Simulation summary

- calcium cadmium telluride Ca2CdTe3 in P-3m1: LDA volume 28.8 Å³/atom
- sodium calcium tantalum oxide NaCa2TaO5 in Immm: CAM-B3LYP volume 14.1 Å³/atom
- MgZn3S2Te2 in Pm: PET-OMAD-S (machine-learned potential) volume 24.2 Å³/atom
- In8PAs5Sb2 in R3m: PET-OMAD-S+D3(BJ) (machine-learned potential) volume 28.4 Å³/atom
- antiperovskite La3AlC: r²SCAN volume 28.4 Å³/atom
- CdSiAs2 in P-4m2: r²SCAN volume 24.1 Å³/atom
- TaNbV3 in Cm: PET-MAD-S 1.6 (machine-learned potential) volume 15.5 Å³/atom
- A15 V3Pt in Pm-3n, +1.6% biaxial strain in the (001) plane: PBEsol volume 13.7 Å³/atom [measured: unstrained V3Pt (Pm-3n): volume 13.89 Å³/atom (diffraction)]
- FrBe2BO3F2 in R32, -1% biaxial strain in the (0001) plane: r²SCAN volume 14.0 Å³/atom
- In4Al2AsP5 in P3m1: PET-MAD-S 1.6 (machine-learned potential) volume 24.3 Å³/atom
- La3P2S in C2/m: PBEsol volume 26.0 Å³/atom
- ordered PtSe1.5Te0.5 in P3m1, +2% uniaxial strain along [1-100]: optPBE-vdW volume 23.0 Å³/atom
- RaB2H6 in R3m: r²SCAN volume 12.0 Å³/atom
- intermetallic LuRuSn in P4/nmm: HSE06 volume 21.9 Å³/atom
- CdAl2Te4 in P4/nbm: r²SCAN volume 31.1 Å³/atom
- CaCu5 in F-43m: optB86b-vdW volume 14.5 Å³/atom
- vanadium chromium carbide VCrC in P3m1: r²SCAN (remark: doubtful: the cells may be in different spin or electronic states, so their differences needn't come from the stated change) volume 10.2 Å³/atom
- Ti2CoN in Cmcm: HSE06 volume 11.2 Å³/atom
- sodium calcium tin bromide Na2CaSnBr6 in R3: r²SCAN+SOC volume 31.9 Å³/atom
- ilmenite-type ZnGeO3 in R-3, +2.4% biaxial strain in the (0001) plane: r²SCAN volume 10.2 Å³/atom
- intermetallic Mg3Rh3In in R-3m: LDA volume 16.5 Å³/atom
- intermetallic Ru2CuAl3 in P4/mmm: TM volume 13.1 Å³/atom
- cesium tantalum fluoride CsTaF3 in Pm-3m: r²SCAN volume 16.5 Å³/atom
- ScTaIr2 in Pm: HSE06 volume 16.4 Å³/atom
- ordered Si0.5Sn0.5 in P6_3mc: PET-OMAD-S (machine-learned potential) volume 26.9 Å³/atom
- intermetallic RuRh2 in P-3m1: r²SCAN volume 13.7 Å³/atom
- ordered PbGe0.25Sn0.75 in Cmm2, +3.6% uniaxial strain along [001]: PET-MAD-S 1.6 (machine-learned potential) volume 37.1 Å³/atom
- tantalum indium selenide TaInSe2 in P-6m2: LAK volume 25.6 Å³/atom
- SrCaLa4In2N2 in I4/mmm, +1.2% uniaxial strain along [110]: r²SCAN+SOC volume 27.1 Å³/atom
- intermetallic Ti3RuCoCu in P4mm: PET-OMat-S (machine-learned potential) volume 14.2 Å³/atom
- TiTaRu4Al2 in P4/mmm: r²SCAN volume 14.2 Å³/atom
- rubidium sodium cadmium telluride RbNaCdTe2 in I-4m2: r²SCAN volume 35.1 Å³/atom